Compound  Symmetry  Case  experimental value  Functional  Remark  Result
LiBiSn2O6  R3  -  -  GGA-PBEsol  -  ΔEf -1.59 eV atom⁻¹
Cs2Ge2Cl3Br3  P4mm, tetragonal  -  -  GGA-PBEsol  -  ΔEf -1.31 eV atom⁻¹
Ga5AlP6  Cm, monoclinic  (001) plane strained biaxially by +2%, remaining dimensions unchanged  -  PET-OMAD-S+D3(BJ) (machine-learned potential)  -  strain energy per atom 9.798 meV per atom; direction-averaged in-plane stress σip (positive for tension) 3.828 GPa
Ge4SSe3  P4/mmm, tetragonal  -  -  PET-MAD-S 1.6 (machine-learned potential)  -  wavenumber of the lowest-lying optical phonon at the Brillouin zone centre (negative if imaginary) -148.8 cm⁻¹
ZnO  P42/mnm  -  ZnO (P63mc): band gap = 3.4 eV  GGA-PBEsol  -  theoretical Eg 0.70 eV
AgSbV2O6  R3, rhombohedral  -  -  GGA-PBE  doubtful: the result may have an error that comes from the set-up or the analysis  average first-shell bond length around the V site 1.910 Å
CuAu-ordered InGaP2  P-4m2, tetragonal  under biaxial strain of +2% in the (001) plane  -  GGA-PBE  -  wavenumber of the lowest-lying optical phonon at the Brillouin zone centre (negative if imaginary) 81.67 cm⁻¹
LaFe2P2  I4/mmm  -  band gap = 0 eV (a metal, no gap)  LDA  -  theoretical Eg 0.00 eV
Ruddlesden-Popper Sr2TiO4  I4/mmm  -0.75% biaxial strain in the (100) plane  unstrained Sr2TiO4 (I4/mmm): volume = 13.58 Å³/atom (diffraction)  GGA-PBEsol  -  volume 13.2 Å^3/atom
alpha-Ti  P63/mmc, hexagonal  +2.25% [0001] uniaxial strain  unstrained Ti (P63/mmc): volume = 17.66 Å³/atom (diffraction)  GGA-PBE  -  volume 17.5 Å^3/atom
Zr2MnAs2  P63/mmc  -  -  GGA-PBE  -  ΔEf -0.78 eV atom⁻¹
MoPdSi  F-43m, cubic  -  -  GGA-PBE  -  volume 17.3 Å^3/atom